{"formula": "calcium peroxide (CaO₂)", "sg": "Fm-3m", "xc": "DFT-r2SCAN", "remark": "doubtful: a missing or small moment may come from starting with too little spin, or none", "formation energy [eV atom⁻¹]": -1.29, "measured": "CaO2 (I4/mmm): formation enthalpy = -654.82 kJ/mol, or -2.2623 eV/atom (298 K)"}
{"formula": "Ir₂Mo₅VZr₄", "sg": "Amm2", "case": "sheared by +3.6% between the [100] and [001] axes", "xc": "DFT-r2SCAN", "average nearest-neighbor distance ⟨d_NN⟩ [Å]": 2.711, "shortest Zr–neighbor distance in the first coordination shell [Å]": 2.972, "longest Zr–neighbour distance in the first coordination sphere [Å]": 3.463}
{"formula": "LaCoAl6", "sg": "P4/mmm", "case": "on the lattice of LaCoGa6", "xc": "DFT-HSE06", "incompressibility [GPa]": 101}
{"formula": "W₂Ta₃", "sg": "I4/mmm", "xc": "r²SCAN+SOC", "electronic DOS in a window of about ±0.2 eV centered on the Fermi energy [states/eV per atom]": 0.867}
{"formula": "Cr3Ni", "sg": "Cmmm", "xc": "DFT-PBEsol", "formation energy [eV atom⁻¹]": 0.05}
{"formula": "Sn₂InPd₃", "sg": "P4mm", "xc": "rev-vdW-DF2", "electronic DOS in a window of about ±0.2 eV centered on the Fermi energy [states/eV per atom]": 0.265}
{"formula": "MgZn7O8", "sg": "Cm", "case": "+1.6% biaxial strain in the (100) plane, other dimensions held", "xc": "HSE06@PBE", "theoretical E_g^dir [eV]": 2.750}
{"formula": "indium monotelluride (InTe)", "sg": "Fm-3m", "case": "uniaxially strained by +1.2% along [111]", "xc": "r²SCAN-L", "theoretical energy band gap [eV]": 0.00, "measured": "unstrained InTe (I4/mcm): band gap = 0.22 eV (polycrystal, optical absorption)"}
{"formula": "Cu₄Au₄Ge", "sg": "I4/mmm", "xc": "DFT-r2SCAN", "theoretical density [g/cm³]": 13.73, "average nearest-neighbor distance ⟨d_NN⟩ [Å]": 2.633, "a [Å]": 8.436, "unit-cell edge length c [Å]": 3.787, "average nearest-neighbor distance at the 12-coordinate Cu site [Å]": 2.731}
{"formula": "Sr4Sn3Si", "sg": "Pmm2", "case": "+1.5% uniaxial strain along [001]", "xc": "DFT-r2SCAN", "longest Si–neighbour distance in the first coordination sphere [Å]": 2.782, "average lateral strain [%]": -0.279}
{"formula": "PdAs2O6", "sg": "P-31m", "case": "+1% biaxial strain in the (10-10) plane, other dimensions held", "xc": "LAK", "electronic DOS in a window of about ±0.2 eV centered on the Fermi energy [states/eV per atom]": 0.459}
{"formula": "GaAlZn₂Ag₂Te₆", "sg": "P1", "xc": "DD-RSH-CAM+SOC", "theoretical energy band gap [eV]": 1.24}
{"formula": "NiIr₃La₂P₄", "sg": "P-4m2", "xc": "DFT-r2SCAN", "remark": "doubtful: the cell's symmetry or starting geometry may have kept it from a lower structure", "average nearest-neighbor distance ⟨d_NN⟩ [Å]": 2.551, "shortest P–neighbor distance in the first coordination shell [Å]": 2.362, "longest P–neighbour distance in the first coordination sphere [Å]": 2.443}
{"formula": "AlKTe₂", "sg": "I4/mcm", "xc": "DFT-HSE06", "theoretical energy band gap [eV]": 2.50}
{"formula": "Zr₂LaCd₃", "sg": "P4/mmm", "xc": "DFT-HSE06", "theoretical energy band gap [eV]": 0.00}
{"formula": "WHfO₄", "sg": "P-42₁m", "xc": "TPSS", "remark": "doubtful: it includes the strain energy of another functional's geometry", "formation energy [eV atom⁻¹]": -2.56}
{"formula": "krypton (Kr)", "sg": "Fm-3m", "xc": "CHGNet 0.3.0+D3(BJ) (machine-learned potential)", "cell volume per atom [Å³ per atom]": 54.9}
{"formula": "Zn₃STe₂", "sg": "C222", "case": "(001) plane strained biaxially by -2.25%, remaining dimensions unchanged", "xc": "mTASK", "theoretical energy band gap [eV]": 1.60}
{"formula": "Zr₂SiC", "sg": "P6₃/mmc", "case": "(0001) plane strained biaxially by +1%, remaining dimensions unchanged", "xc": "DFT-r2SCAN", "electronic DOS in a window of about ±0.2 eV centered on the Fermi energy [states/eV per atom]": 0.375, "E_strain [meV atom⁻¹]": 3.590, "half-trace of the in-plane stress tensor (compression negative) [GPa]": 3.412}
{"formula": "KTaO3", "sg": "Pm-3m", "case": "+1% biaxial strain in the (110) plane", "xc": "r²SCAN-L", "E_strain [meV atom⁻¹]": 2.825, "half-trace of the in-plane stress tensor (compression negative) [GPa]": 3.921}
{"formula": "ZrSrTeO₆", "sg": "P312", "case": "at a pressure of 6 GPa", "xc": "HSE06+BSE", "E_B of the lowest-lying direct exciton [eV]": 0.666, "reflectance (589 nm) [%]": 11.05, "refractive index at a wavelength of 589 nm": 1.996}
{"formula": "CuMo₄GeC₂", "sg": "P-6m2", "xc": "DFT-HSE06", "incompressibility [GPa]": 220}
{"formula": "FeSi-type RuGe", "xc": "PBEsol+DMFT", "maximum dynamically screened moment of a d shell in the paramagnetic state [μB]": 0.078, "largest instantaneous d-shell magnetic moment [μB]": 1.468}
{"formula": "Ga₂ZnCu", "sg": "Cmcm", "case": "-2% biaxial strain parallel to (010)", "xc": "DFT-r2SCAN", "electronic DOS in a window of about ±0.2 eV centered on the Fermi energy [states/eV per atom]": 0.239, "E_strain [meV atom⁻¹]": 6.946, "half-trace of the in-plane stress tensor (compression negative) [GPa]": -3.466}
{"formula": "TiPo", "sg": "P6₃/mmc", "xc": "DFT-PBEsol", "remark": "without LO-TO splitting", "highest Γ-point phonon frequency [cm^-1]": 215}
{"formula": "C₁₆H₁₀O₄S₁₀", "sg": "P-1", "case": "at a pressure of 2 GPa", "xc": "r²SCAN+D3(BJ)-ATM", "remark": "doubtful: the cell isn't fully relaxed", "cell volume per atom [Å³ per atom]": 11.9, "measured": "C16H10O4S10 (P-1) at ambient pressure: volume = 13.41 Å³/atom (110 K, diffraction)"}
{"formula": "Sn₃Ta₂S₁₀", "sg": "P-3m1", "case": "lattice fixed to that of Ta₂Sn₃Se₁₀", "xc": "r²SCAN+rVV10", "electronic DOS in a window of about ±0.4 eV centered on the Fermi energy [states/eV per atom]": 0.319}
{"formula": "SnIn₄Te₄", "sg": "Pa-3", "xc": "DFT-r2SCAN", "cell volume per atom [Å³ per atom]": 35.1}
{"formula": "NiBa₃", "sg": "Cmmm", "xc": "MACE-MPA-0 (machine-learned potential)", "min. optical phonon freq. at Γ (imag. as negative) [cm^-1]": 44.42}
{"formula": "RaO", "sg": "Fm-3m", "xc": "PET-MAD-S 1.6 (machine-learned potential)", "Voigt–Reuss–Hill shear modulus [GPa]": 22.28, "VRH-averaged elastic modulus E [GPa]": 59.19, "C11 [GPa]": 90.87, "C12 [GPa]": 40.80, "C44 [GPa]": 20.61, "ν_VRH": 0.328}
{"formula": "Sn5SSe3Te", "sg": "R3m", "xc": "PET-OMat-S (machine-learned potential)", "cell volume per atom [Å³ per atom]": 28.3}
{"formula": "C5N4", "sg": "R3c", "case": "at 3 GPa", "xc": "PET-OMat-S+D3(BJ) (machine-learned potential)", "cell volume per atom [Å³ per atom]": 12.0}